DFT results

* YB6 (yttrium hexaboride) [Pm-3m]: r²SCAN calculated density 3.73 g/cc, cohesive energy of the solid 6.36 eV/atom, N(E_F) 0.11 per eV per atom [lab value: density 3.72 g/cm³ (cubic)]
* Lu3BO6 [Cmc2_1]: HSE calculated VBM–CBM gap 6.35 eV
* SrSmFeO4 [Aem2]: r2SCAN+U (remark: 4f moments left out) maximum local magnetic moment 3.87 Bohr magnetons, magnetization 0.00 T, FM stabilisation energy against the most favourable competing order -220 meV per magnetic atom
* Ba2TiO4 [C2/m]: the RPA on formation and cohesion (on PBEsol's orbitals) E_coh (RPA) 5.70 eV/atom
* EuHg3 [P6_3/mmc]: r²SCAN maximum local magnetic moment 6.90 Bohr magnetons, magnetization 0.79 T, magnitude of the spin polarisation of the Fermi-level density of states 30 %, FM stabilisation energy against the most favourable competing order 0.0 meV per magnetic atom
* CsFeTiO4 [F-43m]: r2SCAN+U net spin moment 0.00 μ_B/atom
* ordered Mg0.25Zn0.75Te [P-4m2]: HSE calculated VBM–CBM gap 2.38 eV [lab value: Mg0.25Zn0.75Te (alloy, F-43m): band gap 2.4 eV (UV-vis-NIR transmittance)]
* CaCrF4 [I4_1md]: GGA-PBE mean atomic volume 15.3 Å3/atom
* TiTc2O6 [P4_2/mnm]: r2SCAN linear response, mean field molecular-field Néel point from a linear-response calculation 359 K
* Y2TiWO8 [I-4]: r2SCANh calculated VBM–CBM gap 4.34 eV
* Fe2P2O7 [C2/m]: r2SCAN+U net spin moment 0.00 μ_B/atom
* PtBi2 [P63/mmc]: r²SCAN net spin moment 0.00 μ_B/atom
* Li2CoTiO4 [P2/m]: r2SCAN+U maximum local magnetic moment 2.58 Bohr magnetons, magnetization 0.00 T, FM stabilisation energy against the most favourable competing order -3 meV per magnetic atom
* TlBiP2S6 [P2_1]: r²SCAN net spin moment 0.00 μ_B/atom
* Cu3Zn2In3S8 [P-4]: r²SCAN heat of formation -0.73 eV/atom
* Tm3Lu3AuBi2 [P-62m]: r²SCAN calculated density 11.29 g/cc, N(E_F) 0.829 per eV per atom
* PbAs2O6 [P-31m]: r2SCAN+rVV10 modulus of rigidity 63 GPa, Young's modulus 164 GPa
* Cr2TiO8 [C2/m], element: Li: r2SCAN+U mean binding energy of lithium in the interstices 3.60 eV/atom, average Li insertion potential vs. Li metal 3.60 V, volumetric strain ΔV/V_0 due to filling with Li -5.9 %, number of Li atoms inserted per formula unit 1, energy above the convex hull of competing phases when fully loaded with lithium 66 meV/atom
* BaHgSe2 [Pnma]: r2SCAN+rVV10 mean atomic volume 31.2 Å3/atom [lab value: BaHgSe2 (Pmc21): volume 30.76 Å³/atom (153 K, diffraction)]
* TiRe2Os [F-43m], without spin polarization: r²SCAN modulus of rigidity 115 GPa, Young's modulus 308 GPa
* MgSiAsP [Pmc2_1]: r2SCAN+rVV10 calculated density 2.98 g/cc, signed distance to the hull of all other phases (positive above) 33 meV/atom, cohesive energy of the solid 3.74 eV/atom
* ordered Ba0.5Ca0.5PSe3 [P2_1]: HSEsol calculated direct gap E_g^dir 3.18 eV, calculated density 4.49 g/cc, signed distance to the hull of all other phases (positive above) 9 meV/atom
* MgSnAsP [Pna21]: r²SCAN net spin moment 0.00 μ_B/atom
* TaNS [Pmmn]: r2SCAN+rVV10 heat of formation -1.20 eV/atom
* Ce2Rh3Si5 [Ibam]: GGA-PBE heat of formation -0.97 eV/atom
* U2Co3Si [P6_3/mmc]: r²SCAN calculated density 13.39 g/cc, signed distance to the hull of all other phases (positive above) -61 meV/atom, cohesive energy of the solid 5.35 eV/atom, N(E_F) 0.83 per eV per atom
* PdIn2I8 [C2/m]: optB86b-vdW net spin moment 0.00 μ_B/atom
* CaAu2Al [P6_3/mmc]: r²SCAN heat of formation -0.70 eV/atom
* Ag5Pb2O6 [P1]: r²SCAN net spin moment 0.00 μ_B/atom
* Ni2ZnAl [Fm-3m]: r²SCAN calculated density 7.47 g/cc, signed distance to the hull of all other phases (positive above) 5 meV/atom, cohesive energy of the solid 4.05 eV/atom, N(E_F) 0.50 per eV per atom
* λ-tantalum(V) oxide: r²SCAN K_0 202 GPa
* Ag2Al4Te7 [C2]: r²SCAN calculated density 4.93 g/cc, signed distance to the hull of all other phases (positive above) 3 meV/atom, cohesive energy of the solid 3.25 eV/atom